compound	space group	case	method	remark	result	lab value
stannite CuZn2InS4	-	(100) surface, 10.8 Å film	HSE	-	calculated electronic band gap 2.5 eV	-
Cu5Zn6	Immm	(010) surface, 9.4 Å film	HSE	-	calculated electronic band gap 0.0 eV	-
Ir2Ni5Ga	Fmmm	point defect Al_Ga, 1 in 4	r2SCAN+SOC	-	density of electronic states g(E) within roughly 0.4 eV on either side of the Fermi level 1.236 states/eV per atom	-
orthorhombic LaTaO4	-	-	HSE	-	a 3.940 Å; unit cell dimension b 14.80 Å; c lattice constant 5.633 Å; density 7.763 g/cm^3; average nearest-neighbor distance 2.020 Å; mean bond length at the Ta site for 6-fold coordination 1.984 Å	a = 3.948, b = 14.688, c = 5.679 Å (diffraction, on the paper's own axes)
Ni4Cu4Zn	I4/mmm	(001) surface, 5.3 Å film	vdW-DF3-opt1	doubtful: it includes the strain energy of another functional's geometry	surface energy per unit area 2.2 J m⁻²	-
SbSeCl	P21/m	neutral point defect V_Se, 24-atom cell	DD-r2SCANH	-	calculated max. energy gap near E_F 1.994 eV; calculated energy separation between the highest filled and lowest empty states 1.994 eV	-
Hf6GaSb2	P-62m	-	PET-MAD-S 1.6 (machine-learned potential)	-	formation energy from the elements -0.5 eV/atom	-
Nb8Ir	Fmmm	-	HSE	-	density of electronic states g(E) within roughly 0.4 eV on either side of the Fermi level 0.732 states/eV per atom	-
K3Na3BiSb	Cm	-	WC	doubtful: it includes the strain energy of another functional's geometry	K3Na3Bi2–K3Na3Sb2 mixing energy (P3m1 endmembers as reference) 0.763 meV/atom	-
Nb2Pt2S4Te3Se	P1	-	rev-vdW-DF2	doubtful: it relaxed to a cell whose proportions differ from the given one's by over 8%	formation energy from the elements -0.6 eV/atom	-
Sc3RhCo2Ge3	Amm2	(010) surface, 22.1 Å film	HISS	-	density of electronic states g(E) within roughly 0.2 eV on either side of the Fermi level 0.269 states/eV per atom	-
Cs2Tl2Te2S	P-1	-	GGA-PBEsol	-	density of electronic states g(E) within roughly 0.4 eV on either side of the Fermi level 0.283 states/eV per atom	-